C2H6Cd (P21/c): calculated and measured properties

Volume. Calculations give 10.42 Å³/atom with HSE06+D3(BJ), 10.13 Å³/atom with r²SCAN+D3(BJ)-ATM, 10.32 Å³/atom with vdW-DF3-opt2, 10.14 Å³/atom with r²SCAN+D4+SOC, 9.902 Å³/atom with r²SCAN+rVV10, 10.8 Å³/atom with SevenNet-l3i5+D3(BJ) (machine-learned potential), 9.099 Å³/atom with DFT (LDA), 10.77 Å³/atom with rev-vdW-DF2, 10.85 Å³/atom with HSE06+D3, 11.13 Å³/atom with optPBE-vdW, 10.24 Å³/atom with PET-OMat-S+D3(BJ) (machine-learned potential), 10.31 Å³/atom with rVV10, 9.332 Å³/atom with PET-OMAD-S+D3(BJ) (machine-learned potential) and 9.991 Å³/atom with r²SCAN+D3(BJ). Measurements give 11.16 Å³/atom (150 K, diffraction).